Crystal & Symmetry & Case & Functional & Remark & Result & observed \\
\hline
SbVS4 & P-6m2 & Ge substituting for Sb, 1 in 4 & MACE-MPA-0 (machine-learned potential) & doubtful: it includes the strain energy of another functional's geometry & substitution energy -0.03 eV & - \\
Ge$_{2}$N$_{2}$O(010) & Cmc2$_{1}$ & 11.7 Å thick & HSE06@PBE & - & ionization potential 7.52 eV & - \\
InGaSe2 & - & sheet & PBE+D3(BJ) & - & ionization potential 5.81 eV & - \\
hexagonal tungsten mononitride(11$\bar{2}$0) & P$\bar{6}$m2 & 8.6 Å thick & r2SCAN+rVV10 & - & density of states within about 0.2 eV of the Fermi level 0.454 states/eV per atom & - \\
ordered LaAl$_{0.5}$Ga$_{0.5}$O$_{3}$ & R$\bar{3}$ & - & MACE-MPA-0+D3(BJ) (machine-learned potential) & - & highest zone-centre vibration of the computed cell 712.8 cm⁻¹ & - \\
ordered Sc$_{0.625}$Al$_{0.25}$In$_{0.125}$N & Cmm2 & - & DFT-r2SCAN & doubtful: it includes the strain energy of another functional's geometry & energy of mixing from Sc5Al3N8 and Sc5In3N8 in the Cmm2 structure 36.16 meV/atom & - \\
ordered Ta$_{0.5}$Nb$_{0.5}$C & P$\bar{6}$m2 & - & DFT-PBEsol & - & lowest optical phonon at the zone centre (negative if imaginary) 120.0 cm⁻¹ & - \\
ordered HgSe$_{0.4}$Te$_{0.6}$(100) & Imm2 & 6.9 Å thick & revPBE+D3 & doubtful: it includes the strain energy of another functional's geometry & surface energy 0.36 J/m² & - \\
MoTiN$_{2}$(10$\bar{1}$0) & P$\bar{3}$m1 & 7.4 Å thick & DFT-PBEsol & - & work function 4.32 eV & - \\
Al$_{2}$GaSb$_{3}$(010) & Imm2 & 19.8 Å thick & DFT-PBE & - & computed smallest direct gap 0.901 eV & - \\
AlIn$_{5}$N$_{6}$(10$\bar{1}$0) & P31m & 5.2 Å thick & PW91 & - & ionization potential 5.02 eV & - \\
Si2GeSn & R3m & Al substituting for Si (next to 1 Ge and 3 Sn), 1 in 14 & DFT-PBEsol & doubtful: it includes the strain energy of another functional's geometry & substitution energy 0.51 eV & - \\
GaPt$_{2}$Sb(100) & Pmn2$_{1}$ & 3.8 Å thick & PET-OMat-S (machine-learned potential) & - & surface energy 0.68 J/m² & - \\
hexagonal dilithium peroxide & P6$_{3}$/mmc & F$_{\mathrm{O}}$ defect, on 1 of 16 sublattice sites & DFT-PBE & - & lattice constant a 3.137 Å; lattice constant c 7.964 Å; mean distance from the doped site to its nearest neighbour 1.968 Å; change in volume per atom 2.280 % & - \\
ordered InSe$_{0.5}$S$_{0.5}$ & R3m & freestanding sheet, 2-layer slab & PBE+D3(BJ) & - & cleavage energy 0.31 J/m² & - \\
ordered Sc$_{0.75}$In$_{0.25}$N & P2/c & - & DFT-r2SCAN & - & energy of formation -1.62 eV per atom & - \\
GeC (germanium carbide) & P6$_{3}$/mmc & freestanding sheet, 4-layer slab & rev-vdW-DF2 & - & mean distance to the nearest neighbour 1.862 Å; height between the outermost atoms 10.85 Å; mean spacing of the layers 3.609 Å & - \\
MgSb2 & P21/m & (010) surface, 4.0 Å film & DFT-PBEsol & - & work function 4.25 eV & - \\
ZrPtSi2 & Pmn21 & (010) surface, 11.6 Å film & PET-OMat-S (machine-learned potential) & - & surface energy 1.65 J/m² & - \\
CsCl-type AgSc(110) & - & 7.2 Å thick & revPBE & doubtful: it includes the strain energy of another functional's geometry & surface energy 1.05 J/m² & - \\
Ti$_{4}$CN$_{3}$(010) & C2/m & 7.5 Å thick & DFT-r2SCAN & doubtful: it includes the strain energy of another functional's geometry & surface energy 3.20 J/m² & - \\
Zn2SeTe & R3m & Bi substituting for Se, 25% Bi & DFT-HSE06 & - & computed gap between filled and empty levels 0.000 eV & - \\
BaSbBr(010) & Fdd2 & 12.8 Å thick & DFT-PBEsol & doubtful: the gap is so narrow that the bands may be crossed or inverted & computed smallest direct gap 0.241 eV & - \\
ordered Sc$_{0.6}$In$_{0.4}$N & C2/m & V$_{\mathrm{N}}^{0}$ defect (next to 3 In and 3 Sc), 30 atoms per supercell, pure elements as reference & MACE-MPA-0 (machine-learned potential) & - & defect formation energy 2.00 eV & - \\
ordered Hf$_{0.5}$Zr$_{0.5}$GeO$_{4}$ & I$\bar{4}$m2 & - & RPBE & - & mean electron mass 0.49 electron masses & - \\
GaAl11 & Amm2 & neutral Ga-on-Al antisite (site 8 of 8), 36-atom cell & DFT-PBEsol & - & density of states within about 0.4 eV of the Fermi level 0.385 states/eV per atom & - \\
ordered Sn$_{0.5}$Si$_{0.25}$Ge$_{0.25}$O$_{2}$ & C2 & - & PBE+D3(BJ) & doubtful & hole mass (harmonic mean over directions) 3.434 m_e & - \\
SnSi2Ge3 & P3m1 & neutral Ge-on-Sn antisite, 24-atom cell, from the pure elements & MACE-MPA-0 (machine-learned potential) & - & defect formation energy -0.20 eV & - \\
Ga$_{2}$NP(11$\bar{2}$0) & R3m & 3.6 Å thick & DFT-PBE & - & mean distance to the nearest neighbour 1.978 Å; distance between the film's outermost nuclei 2.670 Å; shortest distance between two atoms 1.863 Å & - \\
hcp Ni & P63/mmc & (11-20) surface, 6.2 Å film & DFT-PBE & - & work function 4.53 eV & Ni (Fm-3m): work function = 5.22 eV \\
ordered Ga$_{1.5}$Al$_{0.5}$O$_{3}$ & R3 & V$_{\mathrm{O}}^{0}$ defect (site 1 of 2), periodic cell with 40 atoms & PBE0@PBE & - & computed widest gap near the Fermi level 4.209 eV; computed gap between filled and empty levels 4.209 eV & Ga1.5Al0.5O3 (alloy, monoclinic beta, C2/m): band gap = 5.15 eV (film, XPS energy loss onset) \\
Cu (copper) & Fm$\bar{3}$m & V$_{\mathrm{Cu}}^{0}$ defect, 27 atoms per supercell, pure elements as reference & DFT-PBEsol & - & defect formation energy 1.15 eV & Cu (fcc, Fm-3m): vacancy formation energy = 1.3 eV \\